DFT results

[GGA-PBEsol] Ag2CdSiS3Te in Pm: electron effective mass = 0.14 m_e
[GGA-PBEsol] Tl2SrZn2S4 in C2/m, #12: formation enthalpy = -0.89 eV per atom
[GGA-PBEsol] CoPd7 in I4/mmm: cell volume per atom = 14.1 Å³/atom
[GGA-PBEsol] Mn3Si in Fm-3m, #225, -1% [111] uniaxial strain (remark: doubtful): atomic orbital magnetic moment (most magnetic element) = 0.011 Bohr magnetons, E_strain = 1.353 meV per atom, longitudinal stress in uniaxial tension (+) or compression (−) = -3.730 GPa
[r²SCAN+D3(BJ)] ordered ZrS1.5Se0.5 in Pm, #6: crystallographic density Dx = 4.216 g/cm³, mean nearest-neighbour distance = 2.579 Å, lattice parameter a = 5.948 Å, unit cell dimension b = 3.698 Å, c = 6.403 Å, conventional unit-cell parameter β = 90.14 °
[PET-OMat-S (machine-learned potential)] In2B3AsSb4 in R3m: G_Hill = 30.48 GPa, isotropic Young's modulus in the Voigt–Reuss–Hill (VRH) scheme = 78.75 GPa, c11 = 100.3 GPa, c12 = 32.43 GPa, c13 = 45.58 GPa, c33 = 128.2 GPa
[rVV10] WMo2S2Se2Te2 in P3m1, #156, (0001) in-plane biaxial strain of -3%, no out-of-plane cell relaxation: E_strain = 27.59 meV per atom, mean in-plane stress σ∥ (positive = tensile) = -6.805 GPa
[r²SCAN] Hf4IrNi3 in R-3m, #166: crystallographic density Dx = 13.84 g/cm³, mean nearest-neighbour distance = 2.731 Å, lattice parameter a = 4.510 Å, c = 22.11 Å, Hf-site bond distance averaged over the first neighbor shell = 2.871 Å
[r²SCAN] MgHg5SeTe5 in P3m1, #156, -0.75% [1-100] uniaxial strain: lattice parameter a = 4.565 Å, c = 22.46 Å, crystallographic density Dx = 7.103 g/cm³, mean nearest-neighbour distance = 2.794 Å, shortest bond length from Mg to its first coordination sphere = 2.695 Å, largest Mg–ligand distance in the first coordination shell = 2.812 Å
[HSE06] MnFe7 in Im-3m (remark: doubtful): lowest q = 0 optical phonon frequency ν_opt (minus sign if imaginary) = 98.51 cm-1
[HSE06] Ge in Im-3m, #229: cell volume per atom = 18.8 Å³/atom; vs lab value: Ge (Fd-3m): volume = 22.63 Å³/atom (diffraction)
[HSE06] ordered Mg0.25Cd0.75Se in R3m, #160: theoretical minimum direct energy gap = 1.849 eV